First-principles data

Compound	Symmetry	Case	Functional	Remark	Result	experimental value
Zn₈Al₁₅VO₃₂	R-3m	-	r2SCANh	-	average volume per atom 9.4 Å^3/atom	-
KNdGeS4	P21	-	DFT-r2SCAN	4f levels left out	calculated energy gap 2.79 eV	-
Tl₂PbS₂	P-3m1	-	DFT-HSE06	-	calculated energy gap 0.18 eV	-
orthorhombic PtSi(011) surface	-	-	DFT (LDA)	-	work function Φ 5.05 eV	PtSi (Pnma): work function 5.4 eV (approximate mid-value of reported values)
Hf₄NiIr(100) surface	I422	-	DFT-r2SCAN	-	surface formation energy 2.05 J m⁻²	-
La₄Te₂Br₃	P-3m1	-	r2SCAN+rVV10	-	calculated energy gap 0.00 eV	-
Zr2SnC MAX phase	P63/mmc	(20-21) surface	DFT-r2SCAN	-	surface formation energy 1.71 J m⁻²	-
BaSn2Cl6	P21/c	-	HSE06+D3	-	calculated energy gap 4.36 eV	-
Pd6Te	R-3m	(11-20) surface, slab: large	RPBE	-	DFT-RPBE adsorption energy E_ads of O 1.517 eV	-
Aurivillius-phase SrBi2Ta2O9	Cmc21	(100) surface	DFT-r2SCAN	-	ionization energy (IE) calculated with a semilocal XC functional 7.98 eV; EA (semi-local DFT) 5.03 eV	SrBi2Ta2O9 (Cmc21): electron affinity 3.4 eV (film, XPS)
α-K₂ZnBr₄	-	-	r2SCAN+rVV10	-	shear modulus μ 5 GPa; Young's modulus E 13 GPa	-
Sr₂RuNbO₆	I4/m	-	DFT-r2SCAN	-	D_calc 6.15 g/cm³; formation energy with respect to competing phases 7 meV/atom; cohesive energy of the solid 6.03 eV atom⁻¹; Fermi-level density of states 0.27 per eV per atom	-
Co₆AlGe	P4/mmm	-	DFT-PBEsol	-	compression modulus 212 GPa	-
K2U3Te4O18	P-1	-	r2SCAN+rVV10	-	average volume per atom 15.5 Å^3/atom	-
α-PbO2-type SnO2	Pbcn	-	r2SCAN+rVV10	-	shear modulus μ 91 GPa; Young's modulus E 239 GPa	SnO2 (P42/mnm): shear modulus 101 GPa (single crystal, Voigt-Reuss-Hill average of ultrasonic elastic constants), Young's modulus 263 GPa (298 K)
CrTa₃Se₆(0001) surface	P6₃22	-	RPBE	on (0001), next to Cr	RPBE energy barrier for dissociative chemisorption of NH₃(g) 0.76 eV; DFT-RPBE NH₃ dissociation barrier relative to the adsorbed molecule 1.75 eV; NH₃ dissociation TS energy (RPBE) 0.759 eV; final-state energy E_FS for NH₃ dissociation (adjacent fragments, RPBE) -0.29 eV	-
Pd₅Cu₂Sb	I4/mmm	-	DFT-r2SCAN	-	ΔE_f -0.27 eV atom⁻¹	-
(C5H9N4)(CH3O3S)·H2O	P-1	-	r2SCAN+rVV10	-	compression modulus 12 GPa	-
TiSn24Ge7O40	P1	-	HSEsol	-	average volume per atom 16.0 Å^3/atom	-
RaY2O2	I4/mmm	(103) surface	r2SCAN+rVV10	-	surface formation energy 0.70 J m⁻²	-
BaCu2SnS4	P3121	-	an optimally tuned hybrid with spin-orbit coupling	-	calculated energy gap 1.81 eV	band gap 1.96 eV (powder)
YAlGeO₅	Pbam	-	DD-RSH-CAM with spin-orbit coupling	-	calculated E_g^dir − E_g (DD-RSH-CAM) 0.00 eV	-
Cd₈Zn₈Te₁₂Se₃S	C2	-	HSEsol	-	magnetic moment 0.00 μB/atom	-
B32 LiIn	-	-	DFT-PBEsol	-	D_calc 5.19 g/cm³; formation energy with respect to competing phases 17 meV/atom; Fermi-level density of states 0.20 per eV per atom	density 5.158 g/cm³ (single crystal, 293 K)
RaSrTi₂O₆	P4/mmm	-	derived from a search for surface states (r2SCAN)	may differ on a face or cut of like energy	surface band gap as a percentage of the bulk gap at the semi-local level 88 %	-
Y₅Sb₃	P6₃/mcm	-	r2SCAN+rVV10	the magnetic order is undecided	magnetic moment 0.15 μB/atom	-
Sr₂O(CN₂)	R-3m	-	G0W0 from r2SCAN (with r2SCAN's spin-orbit coupling added)	-	calculated E_g^dir (G0W0+SOC) 6.19 eV; calculated difference between the direct and fundamental band gaps (G0W0+SOC) 0.33 eV	-
Ga₂₄Ge₅SiO₄₈	P2/m	-	r2SCANh	-	calculated energy gap 4.11 eV	-
Na₂Mg₃SnS₆	C2/m	-	DFT-HSE06	-	magnetic moment 0.00 μB/atom	-
Sr₃GaN₃	P6₃/m	-	an optimally tuned hybrid (PBE-based)	-	tuned short-range exact-exchange admixture 15.1 %; Wannier spread Ω of the orbital used for tuning 2.19 Å²	-
TiMoN₂	P6₃/mmc	-	DFT-r2SCAN	-	D_calc 7.27 g/cm³; formation energy with respect to competing phases 125 meV/atom; cohesive energy of the solid 6.09 eV atom⁻¹; Fermi-level density of states 0.43 per eV per atom	-
Cd₂SnSiAs₄	I-4	Ag_{Cd} center	the study of a defect (r2SCAN+rVV10, against HSE06's band edges)	-	mid-gap defect formation energy in the most favourable chemical-potential limit 0.61 eV; defect formation energy E_f (most stable site, E_F at mid-gap, growth conditions favoring the defect) 0.61 eV	-